Simulation summary

In experiments on MgTiO3 (R-3), the formation enthalpy is -1572 kJ/mol (powder, 298 K, quoted from thermochemical tables). Within WC, MgTiO3 (C2/m) is found to have an E_f of -3.08 eV per atom. Within PBE+D3(BJ), the SnGe (11-20) surface (P6_3mc) (H-terminated 6.5 Å slab) is found to have a conduction band minimum below the vacuum level of 3.21 eV. Neutral Se on the S site in Al4TeSe2S (P3m1) (32-atom supercell, elemental reference states) was studied in SevenNet-l3i5 (machine-learned potential) (remark: doubtful: it includes the strain energy of another functional's geometry), where its defect formation enthalpy ΔHf equals 0.29 eV. A sheet of MoSTe was studied in DFT-HSE06 (remark: doubtful), where its ionization potential (IP) equals 4.83 eV. Within DFT-PBE, a neutral N vacancy (next to 1 Al, 2 In and 1 Sc) in ScInAl2N4 (Pm) (32-atom cell) (remark: doubtful: the moment doesn't fit the electron count, so bands are partly filled on this k-mesh) is found to have a total spin moment per cell of 0.776 μB and a largest single-site spin moment (m_max) of 0.059 μB. Within MACE-MPA-0 (machine-learned potential), Fe2PtNi3 (P4/mmm) is found to have a Voigt–Reuss–Hill shear modulus of 78.66 GPa, a Young's modulus E in the Hill approximation of 207.9 GPa, a stiffness matrix element C11 of 323.9 GPa, a stiffness matrix element C12 of 80.91 GPa, a stiffness matrix element C13 of 165.6 GPa and a stiffness matrix element C33 of 282.6 GPa. A neutral Sc vacancy defect (site 1 of 2) in Sc2PbSnO6 (R3) (30-atom supercell, elemental reference states) was studied in DFT-PBEsol, where its defect formation enthalpy ΔHf equals 9.74 eV. Within DFT-PBE, the B3 ZnO (110) surface (film thickness 9.8 Å) is found to have an average distance from each atom to its closest neighbor of 1.946 Å, a distance between the top and bottom atomic planes of the slab of 8.166 Å and a shortest nearest-neighbor distance of 1.872 Å.